First-principles data

r2SCAN+U run on CaYV2O6 (P1, #1) finished: largest atom-resolved magnetic moment = 1.36 μB, spontaneous magnetization = 0.00 T, magnetic energy difference ΔE = E_other − EFM (lowest-energy other order) = -1.8 meV per magnetic atom
r2SCAN run on Sc2UHfN4 (I4/mmm, #139) finished: net magnetic moment μ = 0.00 μB/atom
r2SCAN+rVV10 run on K2PtBr6 (R-3) finished: atomic volume = 29.6 Å^3/atom; vs experimental value: K2PtBr6 (Fm-3m): volume = 30.80 Å³/atom (diffraction)
PBE run on sodium bromate (NaBrO3) (P2_13, #198) finished: computed smallest direct gap = 4.57 eV
r2SCAN+rVV10 run on Sr2SnTe3 (P-3m1, #164) finished: computed energy gap = 1.62 eV
r2SCAN run on SrCaGa3Al (P3m1, #156) finished: formation energy = -0.51 eV per atom
r2SCAN run on KLaMg4P4 (P2/c, #13) finished: atomic volume = 23.2 Å^3/atom
r2SCAN run on NaPd3H6 (Cmmm) finished: net Bader charge of hydrogen = -0.22 e
r2SCAN+U run on K2FeVF6 (I4/mmm, #139) finished: largest atom-resolved magnetic moment = 3.44 μB, spontaneous magnetization = 0.00 T, magnetic energy difference ΔE = E_other − EFM (lowest-energy other order) = -6 meV per magnetic atom
r2SCAN run on full-Heusler Ir2MnAl finished: magnetization μ_0M (r2SCAN) = 0.00 T
r2SCAN run on La5Pb3Se (P6_3/mcm, #193) finished: ρ = 7.83 g/cm3, formation energy with respect to competing phases = -13 meV per atom, atomisation energy per atom = 4.58 eV per atom, D(EF) = 0.47 per eV per atom
HSE06 run on LiInGe2P4 (I-4, #82) finished: computed energy gap = 1.91 eV
PBE run on Ga2TeSe2 (I4_1md, #109) finished: atomic volume = 30.5 Å^3/atom; vs experimental value: volume = 28.26 Å³/atom (diffraction)
r2SCAN run on Zr3RhO (Cmcm) finished: computed energy gap = 0.00 eV
r2SCAN run on Cs3Mn4Fe2Sb6 (C2/m, #12) finished: ρ = 5.17 g/cm3, formation energy with respect to competing phases = 23 meV per atom, atomisation energy per atom = 2.98 eV per atom, D(EF) = 0.15 per eV per atom
r2SCAN run on NaBe2BO3F2 (P6_3, #173) finished: net magnetic moment μ = 0.00 μB/atom